Simulation summary

Formula; Symmetry; System; Functional; Remark; Result; observed
Rb2TeO2F4; I4/m; -; PBEsol; -; volume 19 Å³ per atom; -
ZnFeO3; R-3; copper at the zinc position (Cu_Zn), substituted fraction x = 1/8; r2SCAN; doubtful: the cells may differ in a second way, such as a distortion that only some of them made, so their differences needn't come from the stated change; "density of states within about 0.4 eV of the Fermi level 0.228 states/eV per atom; spin polarisation near the Fermi level 63.56 %; largest spin moment on one atom 3.931 μB"; -
tetragonal perovskite cesium strontium chloride(100) slab; -; 11.6 Å thick film; HSE06; -; "mean distance to the nearest neighbour 2.961 Å; distance between the film's outermost nuclei 10.68 Å; shortest distance between two atoms 2.749 Å"; -
Li2KAs; Pmmn; -; PBEsol; -; volume 23 Å³ per atom; -
AlPtFeHf; F-43m; -; PBEsol; -; lowest optical phonon at the zone centre (negative if imaginary) 155.6 cm⁻¹; -
La2Au3GaAl4; P-4m2; neutral Al vacancy (site 3 of 3), 30-atom cell; r2SCAN+SOC; -; density of states within about 0.4 eV of the Fermi level 0.478 states/eV per atom; -
WCo2Si3; P-4m2; -; r2SCAN; -; "computed widest gap near the Fermi level 0.260 eV; computed gap between filled and empty levels 0.260 eV"; -
Co2Ga2Ge; P-3m1; (10-10) surface, 13.7 Å film; WC; -; work function 4.6 eV; -
Ge3Si; P21/m; -; r2SCAN; -; "lattice constant a 6.855 Å; lattice constant b 3.958 Å; lattice constant c 12.98 Å"; -
Ag2MgGeS4; I-4; -; LDA; doubtful; hole mass (harmonic mean over directions) 0.627 m_e; -
GdRuSi; P4/nmm; (100) surface, 4.2 Å film; PBEsol+DMFT; -; "largest lasting moment of a d shell in the paramagnet 0.132 μB; largest instantaneous moment of a d shell 1.451 μB; mass enhancement of the quasiparticles 1.086"; -
Cs4Ac3YTe8; C2/m; -; r2SCAN; -; computed band gap 2.1 eV; -
GaFe; R-3m; -; PBEsol; -; "lattice constant a 12.24 Å; lattice constant c 7.567 Å"; a = 12.437, c = 7.764 Å (powder diffraction refinement)
Ga3Ru2Ca(110) slab; Cmcm; 12.1 Å thick film; PET-OMAD-S (machine-learned potential); -; surface energy 1.4 J/m²; -
pyrite-type plumbic oxide; Pa-3; tellurium at the lead position (Te_Pb), substituted fraction x = 1/8; HSE06; -; computed gap between filled and empty levels 0.000 eV; -
Ni2Se3(0001) slab; R-3c; 10.4 Å thick film; r2SCAN; -; work function 5.2 eV; -
Al2Ga2NP3; R3m; -; PBEsol; -; energy of formation -0.5 eV per atom; -
Bi2Sc3Se; C2/m; neutral selenium vacancy (V_Se), 36-site supercell; r2SCAN; -; density of states within about 0.4 eV of the Fermi level 0.453 states/eV per atom; -
Mo2NbSe2Te4; P3m1; iodine at the tellurium position (I_Te) (site 3 of 4), substituted fraction x = 1/16; HISS; doubtful: the cells may differ in a second way, such as a distortion that only some of them made, so their differences needn't come from the stated change; density of states within about 0.4 eV of the Fermi level 0.286 states/eV per atom; -
Ru2LaBaGe2; P4mm; -; PBEsol; -; density of states within about 0.4 eV of the Fermi level 0.666 states/eV per atom; -
SrMgAlSn2; I-4m2; -; HSE06; -; density of states within about 0.4 eV of the Fermi level 0.320 states/eV per atom; -
Ti3Ni3GeSi2; P-62m; (10-10) surface, 10.5 Å film; PBEsol; -; density of states within about 0.2 eV of the Fermi level 0.764 states/eV per atom; -
alpha-hafnium diantimonide(010) slab; -; 11.2 Å thick film; PBEsol; -; computed band gap 0.0 eV; -
PtY5S4(100) slab; I4/mmm; 3.9 Å thick film; vdW-DF-cx; -; computed band gap 0.0 eV; -
stannite ZnCu2GeTe4; -; beryllium at the copper position (Be_Cu), substituted fraction x = 1/8; r2SCAN; -; "lattice constant a 6.042 Å; lattice constant c 11.94 Å; mean distance from the doped site to its 4 nearest neighbours 2.489 Å; change in volume per atom 0.079 %"; -
IrCo2Pt; P4/nmm; (100) surface, 5.6 Å film; r2SCAN; doubtful: it includes the strain energy of another functional's geometry; surface energy 2.3 J/m²; -
Cu2MnGaSe4; I-42m; neutral Ga-on-Mn antisite, 32-atom cell, from the pure elements; PBEsol; -; defect formation energy -0.8 eV; -
SnLa5Ge2; Fmmm; -; LDA; -; density of states within about 0.4 eV of the Fermi level 1.156 states/eV per atom; -
ZnAu3Y3Mg2; Cm; neutral yttrium antisite on the magnesium site (Y_Mg), 27-site supercell; r2SCAN; -; density of states within about 0.4 eV of the Fermi level 0.675 states/eV per atom; -
Nb4Ta3N7; Amm2; oxygen at the nitrogen position (O_N) (site 1 of 7), O doping level: 14.3%; PBEsol; -; density of states within about 0.4 eV of the Fermi level 0.218 states/eV per atom; -
calcium fluorotitanate(001) slab; Fm-3m; 8.2 Å thick film; HSE06; -; computed band gap 7.1 eV; -
BiGa2SbO8; Cmmm; -; HSEsol; -; computed band gap 1.5 eV; -